formula  space group  method  formation energy [eV per atom]  lab value
Ag$_{2}$MgSnS$_{4}$  No. 82  r²SCAN  -0.67  -
NaSr$_{3}$SbO$_{6}$  No. 167  r²SCAN  -2.59  -
Hg$_{2}$CdS$_{3}$  No. 36  r2SCAN+rVV10  -0.39  -
Sc$_{3}$IrC$_{4}$  No. 71  r²SCAN  -0.62  -
Ba$_{6}$Y$_{2}$W$_{3}$O$_{18}$  No. 166  r²SCAN  -3.13  -
Cd$_{2}$P$_{3}$I  No. 15  r²SCAN  -0.33  -
KGdTe4  P4/nbm  r2SCAN+rVV10  -1.10  -
Ba2HfSnO6  Fm-3m  r²SCAN  -3.08  -
PrCoSi  No. 129  r2SCAN+rVV10  -0.64  -
L10 FePd  P4/mmm  r²SCAN  -0.12  -
CaMg2Sb2  P-3m1  r2SCAN+rVV10  -0.88  -
MgC2S2O6F6  R-3  r2SCAN+rVV10  -1.80  -
copper(II) bromide  No. 12  r2SCAN+rVV10  -0.42  formation enthalpy = -141.8 kJ/mol (298.15 K)
Sr$_{3}$CoN$_{3}$  No. 176  r²SCAN  -0.70  -
BiCuP$_{2}$Se$_{6}$  No. 148  r2SCAN+rVV10  -0.22  -
Te2Se  R3m  r2SCAN+rVV10  0.04  -
cadmium indium selenide  No. 121  r2SCAN+rVV10  -0.71  -
AgBiSeS  No. 186  r2SCAN+rVV10  -0.31  -
CoNi$_{3}$Si$_{8}$  No. 221  r²SCAN  -0.41  -
Tl$_{6}$TeO$_{6}$  No. 148  r²SCAN  -0.92  -
chromium(III) sulfide  No. 163  r²SCAN  -1.04  Cr2S3 (phase not stated): formation enthalpy = -110 kcal/mol (298 K)
demicheleite-(Cl) (bismuth sulfochloride)  No. 62  r2SCAN+rVV10  -0.83  formation enthalpy = -207.5 kJ/mol (powder, 298 K, decomposition pressure measurements)
Ca(VO)2(PO4)2  Fdd2  r2SCAN+U  -2.73  -
BaCo3(P2O7)2  P21/c  r2SCAN+U  -2.40  -